Calculated properties

According to rSCAN, Ca2ScRuO6 [Fm-3m] (remark: not the ground state) has a calculated electronic band gap of 0.51 eV.

According to PBEsol+DMFT, Fe3Ge (iron germanide) [Fm-3m, No. 225] (-2.4% uniaxial deformation along [111]) has a largest screened d-shell local moment in the paramagnetic phase of 2.397 μB and a highest instantaneous on-site magnetic moment of the d electrons of 2.642 μB.

At the r2SCAN meta-GGA level, V3Mo3Ge2Si [P-62m, No. 189] shows a V/N of 14.4 Å³ per atom.

At the TM level, TiAgCu4 intermetallic [F-43m, No. 216] (remark: doubtful: it includes the strain energy of another functional's geometry) shows a ΔEf of -0.04 eV/atom.

At the HSE06+D3 level, CuAu-ordered CuAlSe2 [P-4m2] (+1.6% uniaxial strain along [110], other dimensions held) (remark: without LO-TO splitting) shows a highest-frequency Γ mode without LO–TO splitting of 380 cm⁻¹.

At the HSE06 hybrid DFT level, BaFe2SbAs [I4mm, No. 107] (at the lattice parameters of BaMn2SbAs) (remark: doubtful: it relaxed to a cell whose proportions differ from the given one's by over 8%) shows a calculated electronic band gap of 0.00 eV.

According to HSE06 hybrid DFT, Ni4AuIn3 intermetallic [P4/mmm, No. 123] has a calculated electronic band gap of 0.00 eV.

At the rigid-ion Morse (force field) level, Mg6TiO8 (magnesium titanium oxide) [Fm-3m, No. 225] (+0.75% uniaxial deformation along [001]) (remark: without LO-TO splitting) shows a highest-frequency Γ mode without LO–TO splitting of 779 cm⁻¹.

At the DFT (PBEsol) level, KNaYScSe4 [P2/m, No. 10] shows a lowest optical-branch frequency at the BZ center (negative for an imaginary mode) of 73.25 cm⁻¹, a direction-averaged optical dielectric constant of 6.451 and a polarization-averaged long-wavelength refractive index of 2.540.

At the MACE-MPA-0 (machine-learned potential) level, MgZnPb2As4 (magnesium zinc lead arsenide) [I-4, No. 82] shows a lowest optical-branch frequency at the BZ center (negative for an imaginary mode) of 47.04 cm⁻¹.

At the DFT-LDA level, Ag2AsS3 [Imm2] (-3% biaxial strain in the (100) plane) (remark: doubtful: the average over energy may be far from the value at the Fermi level itself, and can even change the other way) shows a DOS within ~0.2 eV of EF of 0.535 states/eV per atom.

At the r²SCAN+D3(BJ)+SOC level, MgO2 (magnesium oxide) [Immm, No. 71] shows a calculated electronic band gap of 2.28 eV. Measurements on MgO2 (Pa-3) find an optical gap of 4.41 eV (nanostructure, UV-Vis absorption).

At the DFT (PBEsol) level, Na3SbSe4 [I-42m, No. 121] (remark: without LO-TO splitting) shows a highest-frequency Γ mode without LO–TO splitting of 247 cm⁻¹.

According to DFT-LDA, Pt5AgP [P4/mmm] has a DOS within ~0.2 eV of EF of 0.744 states/eV per atom.

According to PBE0, Ba2CdBiAs [Cmc21] has a mixing energy relative to Ba2CdBi2 and Ba2CdAs2 in the Cmc21 structure of 1.633 meV atom⁻¹.

According to DFT (PBEsol), B19 WIr [Pmma] (-1.5% biaxial strain in the (100) plane) (remark: without LO-TO splitting) has a highest-frequency Γ mode without LO–TO splitting of 204 cm⁻¹.

According to vdW-DF3-opt1, K2GaScO4 (potassium gallium scandium oxide) [P2/m, No. 10] has a calculated electronic band gap of 3.17 eV.

At the BEEF-vdW level, Ti8Mo2NiPt intermetallic [I4/mmm, No. 139] (biaxial ε∥ = +1.5%, (100) plane) shows a DOS within ~0.4 eV of EF of 1.365 states/eV per atom, an E(ε) − E(0) of 3.648 meV atom⁻¹ and an average in-plane stress (tensile positive) of 2.626 GPa.

At the HSE06 hybrid DFT level, YInN2 (yttrium indium nitride) [I41/amd, No. 141] shows a calculated lowest direct band-gap energy E_dir of 2.390 eV.

At the r2SCAN meta-GGA level, GaAl3PSb3 [R3m] shows a ΔEf of -0.28 eV/atom.

At the GAM level, NaHgSbO4 [I-4, No. 82] (remark: doubtful: it includes the strain energy of another functional's geometry) shows a ΔEf of -0.97 eV/atom.

According to PET-OMat-S+D3(BJ) (machine-learned potential), Ba2SeH2 [I4/mmm] has a ΔEf of -1.14 eV/atom.

At the PET-MAD-S 1.6 (machine-learned potential) level, Pd3AuZn4 intermetallic [P4/mmm, No. 123] shows a K0 of 125 GPa.

At the SG4 level, Mg2La3Ga intermetallic [Cmmm, No. 65] shows a V/N of 28.3 Å³ per atom.

According to revTPSS, NbAg [P4/nmm] (remark: doubtful: it includes the strain energy of another functional's geometry) has a ΔEf of 0.11 eV/atom.

According to HSE06 hybrid DFT, HfTiSi4 (hafnium titanium silicide) [C2/m, No. 12] has a DOS within ~0.2 eV of EF of 0.344 states/eV per atom.

At the HSE06 hybrid DFT level, Sr4S3O [C2/m] shows a calculated lowest direct band-gap energy E_dir of 3.461 eV.

According to r²SCAN+rVV10, Li2SnF6 (lithium tin fluoride) [P-31m, No. 162] has a V/N of 10.4 Å³ per atom.

According to r²SCAN+rVV10+SOC, SrCaNCl [P-3m1, No. 164] has an electron effective mass of 0.74 m_e.

According to DFT (PBEsol), In2GaAl3As6 (indium gallium aluminum arsenide) [P31m, No. 157] has a ΔEf of -0.32 eV/atom.

At the DFT-LDA level, Mo2Ru4AgAl intermetallic [R-3m, No. 166] shows a DOS within ~0.2 eV of EF of 0.348 states/eV per atom.

According to PET-OMat-S (machine-learned potential), Ti2V3CN4 [P-6m2, No. 187] has a V/N of 9.2 Å³ per atom.